Simulation summary

At the LDA level, a two-dimensional crystal of 2H-tin(IV) sulfide [P-3m1] (4-layer stack) shows an ionization potential (IP) of 6.6 eV. Experimentally, SnS2 (P-3m1) has an ionisation energy of 6.54 eV.

According to r2SCAN, a tetragonal ordered In0.5Al0.5P(100) slab [P-4m2] (d_slab = 10.0 Å) has an ionization potential (IP) of 5.5 eV.

At the PBEsol level, a rhombohedral cadmium metagermanate(11-20) slab [R-3c] (d_slab = 10.6 Å) (remark: doubtful: the cells may differ in a second way, such as a distortion that only some of them made, so their differences needn't come from the stated change) shows an ionization potential (IP) of 6.3 eV.

At the HSE06 level, the (001) surface of rock-salt PbTe [Fm-3m] (9.7 Å film) shows an ionization potential (IP) of 4.7 eV. Measurements on PbTe (Fm-3m) find an ionisation energy of 5 eV (sum of gap and electron affinity).

At the HSE06@PBE level, a monoclinic ordered Ga0.75Al0.25P0.5As0.5(010) slab [Cm] (d_slab = 5.9 Å) shows an ionization potential (IP) of 5.7 eV.

At the PBE level, an orthorhombic GeSi5(010) slab [Imm2] (H-terminated 17.4 Å slab) shows an ionization potential (IP) of 4.5 eV.

At the HSE06@PBE level, a two-dimensional crystal of SnGe2Sb6Se6Te6 (remark: doubtful) shows an ionization potential (IP) of 5.4 eV.

At the PBE+D3 level, a tetragonal Al2BP3(100) slab [I-4m2] (d_slab = 7.2 Å) shows an ionization potential (IP) of 5.3 eV.

At the rev-vdW-DF2 level, a two-dimensional crystal of rhombohedral ordered WSe0.25S1.75 [R3m] (2-layer stack) (remark: doubtful) shows an ionization potential (IP) of 5.3 eV.

According to PBE+D3(BJ), a two-dimensional crystal of monoclinic ordered BiSbSe1.5Te1.5 [Pm] (2-layer stack) (remark: doubtful) has an ionization potential (IP) of 5.4 eV.

At the PBEsol level, a rhombohedral ordered Zn0.5Hg0.5Se0.5Te0.5(11-20) slab [R3m] (d_slab = 8.6 Å) shows an ionization potential (IP) of 5.3 eV.

At the PBE level, a (0001) slab of silicon dioxide (thickness ≈ 9 Å, S substituted for the outermost O) shows an ionization potential (IP) of 7.1 eV.

At the LDA+U level, a tetragonal Bi2NbVO8(100) slab [I-4m2] (d_slab = 7.4 Å) shows an ionization potential (IP) of 7.5 eV.

At the r2SCAN+rVV10 level, a two-dimensional crystal of monoclinic BiSbSeTe2 [C2/m] (2-layer stack) shows an ionization potential (IP) of 5.1 eV.

At the HSEsol level, the (001) surface of SnOS [P213] (5.7 Å film) shows an ionization potential (IP) of 6.8 eV.

According to PBE, an orthorhombic TiGeO4(010) slab [Cmmm] (d_slab = 13.0 Å) has an ionization potential (IP) of 7.7 eV.

At the PBEsol level, the (001) surface of rock-salt RbF [Fm-3m] (8.6 Å film) shows an ionization potential (IP) of 5.4 eV.

At the HSE06@PBE level, a sheet of Bi3Sb3Se4Te5 (remark: doubtful) shows an ionization potential (IP) of 5.3 eV.

At the PBE level, a trigonal MgHg2S2Se(11-20) slab [P3m1] (d_slab = 8.5 Å) shows an ionization potential (IP) of 5.9 eV.

At the revPBE level, a zinc-blende cadmium telluride(110) slab (d_slab = 4.7 Å) shows an ionization potential (IP) of 5.3 eV. In the lab, it shows an ionisation energy of 5.78 eV ((110) face).

At the PBEsol level, a rhombohedral ordered CdS0.6Se0.2Te0.2(11-20) slab [R3m] (d_slab = 8.5 Å) shows an ionization potential (IP) of 5.6 eV.

According to PBEsol, a SC16 aluminum arsenide(001) slab (d_slab = 7.0 Å) has an ionization potential (IP) of 5.6 eV. Experimentally, AlAs (F-43m) has an ionisation energy of 6 eV.

At the HSE06@PBE level, a two-dimensional crystal of monoclinic ordered W0.5Mo0.5Te2 [Cm] (1L) shows an ionization potential (IP) of 4.8 eV.

According to PBE, a rhombohedral Pb3CdS4(11-20) slab [R-3m] (d_slab = 6.1 Å) has an ionization potential (IP) of 4.7 eV.